{"formula": "ZrSnSe3S", "case": "freestanding sheet", "xc": "PET-MAD-S 1.6 (machine-learned potential)", "formation energy per atom [eV atom⁻¹]": -0.98}
{"formula": "W4Se7S", "sg": "R3m, no. 160", "xc": "PBE+D3(BJ)", "mh* (harmonic average over directions) [m₀]": 0.809}
{"formula": "IrCu5Al4", "sg": "C2/m", "xc": "DFT-PBE", "DOS near EF (about ±0.2 eV) [states/eV per atom]": 0.360}
{"formula": "HgZn4Se4Te(100) slab", "sg": "Imm2, no. 44", "case": "8.4 Å thick layer", "xc": "DFT-PBE", "surface formation energy [J m-2]": 0.23}
{"formula": "ZrMoN2(11-20) slab", "sg": "P-6m2, no. 187", "case": "7.5 Å thick layer", "xc": "DFT (LDA)", "electron work function [eV]": 3.64}
{"formula": "ThCr2Si2-type BaRu2As2", "xc": "DFT-r2SCAN", "DOS near EF (about ±0.2 eV) [states/eV per atom]": 0.348}
{"formula": "CdZnSe2", "sg": "R3m", "case": "(11-20) surface, 8.3 Å film", "experiment": "bulk CdZnSe2 (alloy, F-43m): band gap 2.1 eV (experimental value quoted from Adachi's 2009 compilation)", "xc": "HSE06@PBE", "computed electronic band gap [eV]": 2.48}
{"formula": "Zn2Cd3S3Se2", "sg": "Cm", "xc": "revPBE+D3(BJ)", "remark": "doubtful: it includes the strain energy of another functional's geometry", "formation energy per atom [eV atom⁻¹]": -0.69}
{"formula": "elemental ruthenium(001) slab", "sg": "Fm-3m, no. 225", "case": "3.7 Å thick layer", "xc": "DFT-r2SCAN", "remark": "doubtful: it includes the strain energy of another functional's geometry", "surface formation energy [J m-2]": 3.15}
{"formula": "WMoS3Se", "sg": "Cm, no. 8", "xc": "r2SCAN+D3(BJ)", "mean interlayer d-spacing [Å]": 6.283}
{"formula": "BiSbS3", "sg": "R3m", "case": "sheet, 3 layers", "xc": "PBE+D3(BJ)", "computed electronic band gap [eV]": 0.53}
{"formula": "VSeO4", "sg": "P2_1/c, no. 14", "case": "neutral oxygen monovacancy (next to 1 Se and 2 V), supercell size: 48 atoms", "xc": "DFT-PBEsol", "net spin magnetisation per cell [μB]": 8, "maximum local spin moment [μB]": 0.671}
{"formula": "Mo4S5SeTe2", "sg": "Cm, no. 8", "case": "freestanding sheet, 1-layer", "xc": "rev-vdW-DF2", "remark": "doubtful", "E_vac − E_CBM [eV]": 3.85}
{"formula": "Co3Cu", "sg": "Pm-3m, no. 221", "xc": "EAM (force field)", "B0 [GPa]": 167}
{"formula": "Si3C2", "sg": "R-3m, no. 166", "case": "boron on the carbon site (site 2 of 2), 1 out of 16", "xc": "DFT-PBE", "cell parameter a [Å]": 3.198, "lattice parameter c [Å]": 41.02, "⟨dNN⟩ (dopant site, 4-fold coordination) [Å]": 1.954, "relative change in mean atomic volume [%]": 1.584}
{"formula": "TaVO5", "sg": "Pnma, no. 62", "case": "tin on the tantalum site, 1 out of 4", "xc": "SCAN", "remark": "doubtful", "net spin magnetisation per cell [μB]": 1}
{"formula": "PbSnO2", "sg": "Pmma, no. 51", "xc": "rev-vdW-DF2", "formation energy per atom [eV atom⁻¹]": -1.36}
{"formula": "Al2PAs", "sg": "Pmn2_1, no. 31", "xc": "DFT (LDA)", "remark": "doubtful", "mh* (harmonic average over directions) [m₀]": 0.451}
{"formula": "W2Mo2Se3Te5", "sg": "P3m1", "case": "Sb substituting for Te (site 4 of 5), 1 in 15", "xc": "r2SCAN+rVV10", "remark": "doubtful", "net spin magnetisation per cell [μB]": 0.362, "maximum local spin moment [μB]": 0.048}
{"formula": "Na6O2BrCl", "sg": "Fm-3m, no. 225", "case": "neutral bromine monovacancy, supercell size: 40 atoms", "xc": "DFT-PBE", "remark": "doubtful: the moment doesn't fit the electron count, so bands are partly filled on this k-mesh", "net spin magnetisation per cell [μB]": 0.750, "maximum local spin moment [μB]": 0.049}
{"formula": "cadmium diphosphide(010) slab", "sg": "Pna2_1, no. 33", "case": "11.0 Å thick layer", "xc": "HSE06@PBE", "E_vac − E_CBM [eV]": 3.68}
{"formula": "Li2AgSn2(001) slab", "sg": "I4_1/amd, no. 141", "case": "19.8 Å thick layer", "xc": "PBE+D3(BJ)", "DOS near EF (about ±0.2 eV) [states/eV per atom]": 0.379}
{"formula": "SnGeO4(100) slab", "sg": "P-42_1m, no. 113", "case": "6.9 Å thick layer", "xc": "DFT-PBEsol", "valence band maximum below the vacuum level [eV]": 8.03}
{"formula": "Au2As2P", "sg": "C2/m", "xc": "SCAN", "remark": "doubtful: it includes the strain energy of another functional's geometry", "excess enthalpy over a mechanical mixture of C2/m Au2P3 and C2/m Au2As3 [meV/atom]": 62.62}